tetragonal Ba2O6TiZr [P4/mmm], uniaxially strained by +4.5% along [001]
functional: LDA
unit-cell parameter a: 4.018 Å
c-axis length: 8.429 Å
mass density: 6.221 g cm⁻³
mean distance to the closest neighbouring atom: 2.135 Å
d_min(Ti–first shell): 1.827 Å
longest Ti bond length in the first coordination shell: 2.173 Å

cubic Mg3O4Zn [Pm-3m], P = 20 GPa
functional: PBEsol
unit-cell parameter a: 4.093 Å
mass density: 4.897 g cm⁻³
mean distance to the closest neighbouring atom: 2.047 Å
d_min(O–first shell): 2.047 Å
longest O bond length in the first coordination shell: 2.047 Å
volume change: -9.248 %

trigonal I6Pb2Sn [P-3m1], ε_biax = +1.5% in the (0001) plane
functional: rVV10
unit-cell parameter a: 4.654 Å
c-axis length: 20.52 Å
mass density: 5.584 g cm⁻³
mean distance to the closest neighbouring atom: 3.275 Å
d_min(Sn–first shell): 3.253 Å
longest Sn bond length in the first coordination shell: 3.253 Å

rhombohedral CHgK4S [R3m], ε_biax = -2% in the (0001) plane
functional: PBEsol
unit-cell parameter a: 5.265 Å
c-axis length: 25.29 Å
mass density: 3.291 g cm⁻³
mean distance to the closest neighbouring atom: 2.680 Å
d_min(Hg–first shell): 1.998 Å
longest Hg bond length in the first coordination shell: 1.998 Å

orthorhombic GeSn [Imm2], uniaxially strained by +1% along [010]
functional: r2SCAN
unit-cell parameter a: 4.321 Å
unit-cell edge length b: 4.378 Å
c-axis length: 18.39 Å
mass density: 5.480 g cm⁻³
mean distance to the closest neighbouring atom: 2.620 Å
d_min(Ge–first shell): 2.546 Å

tetragonal NbP [I41md]
functional: PBEsol
unit-cell parameter a: 3.319 Å
c-axis length: 11.29 Å
mass density: 6.618 g cm⁻³
mean distance to the closest neighbouring atom: 2.518 Å
d_min(P–first shell): 2.518 Å
longest P bond length in the first coordination shell: 2.524 Å
experimental value: a = 3.334, c = 11.378 Å (β, NbAs type), density 6.5 g/cm³ (tetragonal, 298 K)

CdAs2O6 [P-31m], +2% biaxial strain in the (0001) plane
functional: PBEsol
unit-cell parameter a: 4.978 Å
c-axis length: 4.805 Å
mass density: 5.770 g cm⁻³
mean distance to the closest neighbouring atom: 1.920 Å
d_min(As–first shell): 1.869 Å
longest As bond length in the first coordination shell: 1.869 Å
experimental value: unstrained CdAs2O6 (PbSb2O6 type, P-31m): a = 4.83, c = 4.87 Å

CrB-type AlHf, P = 15 GPa
functional: r2SCAN
unit-cell parameter a: 3.120 Å
unit-cell edge length b: 10.49 Å
c-axis length: 4.146 Å
mass density: 10.06 g cm⁻³
mean distance to the closest neighbouring atom: 2.653 Å
d_min(Hf–first shell): 2.772 Å
experimental value: AlHf (Bf type, Cmcm) at ambient pressure: density 9.07 g/cm³ (powder, X-ray density from cell); AlHf (Cmcm): a = 3.253, b = 10.822, c = 4.28 Å (on the paper's own axes)

S2Se2SnV, nanosheet, uniaxially strained in-plane by +0.75%, normal to a shortest lattice vector
functional: PBE
unit-cell parameter a: 3.466 Å
unit-cell edge length b: 6.561 Å
mean distance to the closest neighbouring atom: 2.485 Å
vertical distance between the top and bottom atoms: 3.248 Å
d_min(S–first shell): 2.407 Å
longest S bond length in the first coordination shell: 2.632 Å

monoclinic AlInN6Sc4 [C2/m], uniaxially strained by -1% along [001]
functional: PBE
unit-cell parameter a: 16.30 Å
unit-cell edge length b: 3.193 Å
c-axis length: 5.465 Å
mass density: 5.012 g cm⁻³
mean distance to the closest neighbouring atom: 2.185 Å
d_min(Sc–first shell): 2.170 Å

orthorhombic Ge2MoSi2W [Amm2], ε_biax = +3% in the (001) plane
functional: r2SCAN
unit-cell parameter a: 4.754 Å
unit-cell edge length b: 4.760 Å
c-axis length: 7.911 Å
mass density: 8.928 g cm⁻³
mean distance to the closest neighbouring atom: 2.600 Å
d_min(Ge–first shell): 2.580 Å

rhombohedral C5HfNb3W [R3m]
functional: PBEsol
unit-cell parameter a: 3.153 Å
c-axis length: 38.51 Å
mass density: 10.53 g cm⁻³
mean distance to the closest neighbouring atom: 2.213 Å
d_min(C–first shell): 2.168 Å
longest C bond length in the first coordination shell: 2.277 Å

tetragonal Ba2CaHf3O9 [P4/mmm]
functional: PBE
unit-cell parameter a: 4.168 Å
c-axis length: 12.50 Å
mass density: 7.602 g cm⁻³
mean distance to the closest neighbouring atom: 2.243 Å

monoclinic Ge2Si2TiZr [P2], ε_biax = +0.5% in the (001) plane
functional: r2SCAN
unit-cell parameter a: 5.073 Å
unit-cell edge length b: 8.700 Å
c-axis length: 5.109 Å
mass density: 5.774 g cm⁻³
mean distance to the closest neighbouring atom: 2.641 Å
d_min(Zr–first shell): 2.675 Å

SrBi2Ta2O9 [I4/mmm], at 4 GPa
functional: r2SCAN
unit-cell parameter a: 3.892 Å
c-axis length: 24.22 Å
mass density: 9.156 g cm⁻³
mean distance to the closest neighbouring atom: 2.095 Å
d_min(Bi–first shell): 2.292 Å
longest Bi bond length in the first coordination shell: 2.292 Å
experimental value: SrBi2Ta2O9 (Cmc21) at ambient pressure: density 8.801 g/cm³ (from XRD lattice parameters); SrBi2Ta2O9 (I4/mmm) at ambient pressure: a = 3.927, c = 25.142 Å (diffraction)

Sn4GeSi3 [Pm]
functional: PBE
unit-cell parameter a: 7.460 Å
unit-cell edge length b: 4.289 Å
c-axis length: 7.520 Å
mass density: 4.624 g cm⁻³
mean distance to the closest neighbouring atom: 2.568 Å
conventional unit cell angle β: 109.5 degrees

monoclinic GeSi3TiZr [C2]
functional: LDA
unit-cell parameter a: 4.940 Å
unit-cell edge length b: 8.439 Å
c-axis length: 5.009 Å
mass density: 5.407 g cm⁻³
mean distance to the closest neighbouring atom: 2.590 Å
conventional unit cell angle β: 119.5 degrees

SnPtS2Se2 [Pm], +3% biaxial strain in the (001) plane
functional: PBE+D3(BJ)
unit-cell parameter a: 6.607 Å
unit-cell edge length b: 3.821 Å
c-axis length: 10.22 Å
mass density: 6.901 g cm⁻³
mean distance to the closest neighbouring atom: 2.570 Å
d_min(Pt–first shell): 2.465 Å

tetragonal Ge2SrZn2 [I4/mmm], P = 1.5 GPa
functional: r2SCAN
unit-cell parameter a: 4.354 Å
c-axis length: 10.47 Å
mass density: 6.085 g cm⁻³
mean distance to the closest neighbouring atom: 2.699 Å
d_min(Zn–first shell): 2.566 Å
longest Zn bond length in the first coordination shell: 2.566 Å
experimental value: Ge2SrZn2 (I4/mmm) at ambient pressure: a = 4.391, c = 10.632 Å (powder XRD)

orthorhombic Co5Fe4Pt [Cmmm], uniaxially strained by -0.5% along [001]
functional: PBEsol
unit-cell parameter a: 2.810 Å
unit-cell edge length b: 4.114 Å
c-axis length: 19.83 Å
mass density: 10.33 g cm⁻³
mean distance to the closest neighbouring atom: 2.391 Å
d_min(Fe–first shell): 2.363 Å

cubic GeHfNi [F-43m]
functional: PBEsol
unit-cell parameter a: 5.783 Å
mass density: 10.64 g cm⁻³
mean distance to the closest neighbouring atom: 2.504 Å
d_min(Hf–first shell): 2.504 Å
longest Hf bond length in the first coordination shell: 2.504 Å

nisbite (NiSb2), ε_biax = -1.2% in the (001) plane
functional: PBE
unit-cell parameter a: 5.158 Å
unit-cell edge length b: 6.293 Å
c-axis length: 3.935 Å
mass density: 7.857 g cm⁻³
mean distance to the closest neighbouring atom: 2.532 Å
d_min(Ni–first shell): 2.532 Å
experimental value: NiSb2 (Pnnm): a = 5.17, b = 6.31, c = 3.83 Å (on the paper's own axes); unstrained NiSb2 (nisbite, Pnnm): density 8 g/cm³ (calculated from X-ray cell)

SnSi9 [I-4]
functional: r2SCAN
unit-cell parameter a: 8.762 Å
c-axis length: 5.549 Å
mass density: 2.896 g cm⁻³
mean distance to the closest neighbouring atom: 2.377 Å

fcc Ir [Fm-3m]
functional: PBE
unit-cell parameter a: 3.870 Å
mass density: 22.02 g cm⁻³
mean distance to the closest neighbouring atom: 2.737 Å
d_min(Ir–first shell): 2.737 Å
longest Ir bond length in the first coordination shell: 2.737 Å
experimental value: a = 3.839 Å (fcc, synthetic), density 22.56 g/cm³ (at STP)